Calculated properties

- intermetallic Y2Fe5Co12 in R-3m, No. 166: DFT (PBE) magnetic moment 1.54 μB/atom
- calcium ruthenium zirconium oxide CaRu2ZrO6 in R32, No. 155: DFT (PBEsol) magnetic moment 0.18 μB/atom
- tantalum chromium nitride TaCrN2 in P4/mmm, No. 123, ε_biax = +3% in the (001) plane: optB86b-vdW magnetic moment 0.64 μB/atom
- Ba3FeN3 in P63/m, -4.5% biaxial strain in the (0001) plane: DFT-LDA magnetic moment 0.00 μB/atom
- Mn15Co in Pm-3m: DFT (PBE) magnetic moment 1.06 μB/atom
- CoTa2 in Fm-3m, on the lattice of CoCu2: SCAN magnetic moment 0.32 μB/atom
- NaCl-type NdS, +2.4% [001] uniaxial strain, lateral dimensions fixed: DFT (PBE) magnetic moment 1.84 μB/atom
- magnesium cobalt oxide MgCo3O4 in Pmm2, No. 25, pressure: 10 GPa: DFT (PBE) magnetic moment 0.83 μB/atom
- titanium vanadium oxide TiV3O8 in Cm, No. 8, ε_biax = -3.6% in the (001) plane: DFT-LDA magnetic moment 0.25 μB/atom
- sodium lithium vanadium oxide NaLiV2O6 in C2/c, No. 15: r2SCAN meta-GGA magnetic moment 0.00 μB/atom
- yttrium vanadium selenide YVSe4 in P-6m2, No. 187: PBE+D3(BJ) magnetic moment 0.17 μB/atom
- potassium lead nickel arsenide K2PbNiAs2 in Cmce, No. 64: DFT (PBE) magnetic moment 0.00 μB/atom
- V3S4Se2 in P-3m1, +1.5% uniaxial strain along [11-20]: DFT-LDA (remark: doubtful) magnetic moment 0.01 μB/atom
- hafnium zirconium vanadium nitride HfZr2VN4 in Pmm2, No. 25: HSE06 hybrid DFT magnetic moment 0.28 μB/atom
- intermetallic Fe3Ni2 in C2/m, No. 12: DFT (PBE) magnetic moment 1.82 μB/atom [experimental value: Fe0.6Ni0.4 (alloy, Fm-3m): saturation moment per atom = 1.78 μB (magnetisation)]
- palladium chromium oxide PdCrO2 in C2/m, No. 12: DFT (PBEsol) magnetic moment 0.00 μB/atom
- Fe2PtNi9 in P4/mmm: PW91 magnetic moment 0.93 μB/atom
- iron nickel oxide FeNiO4, atomically thin sheet: DFT-LDA magnetic moment 0.33 μB/atom
- barium strontium ruthenium oxide BaSrRu2O6 in Imm2, No. 44: DFT (PBEsol) magnetic moment 0.34 μB/atom
- Ni2GdB2C in I4/mmm, No. 139: DFT (PBE) magnetic moment 1.17 μB/atom [experimental value: saturation moment per atom = 1.2 μB (single crystal, in a saturating field, 1.5 K, extraction magnetometry)]
- MnFe4Pt5 in P2/m: DFT (PBE) (remark: not the ground state) magnetic moment 1.68 μB/atom
- zirconium chromium nitride ZrCr3N4 in Cmmm, No. 65: DFT (PBE) (remark: not the ground state) magnetic moment 1.02 μB/atom
- Mn2Na2AsSb in P4mm, No. 99, -2.4% strain applied along the [110] axis: DFT (PBEsol) magnetic moment 0.00 μB/atom
- TiTaO4 in Cmmm: DFT (PBE) magnetic moment 0.12 μB/atom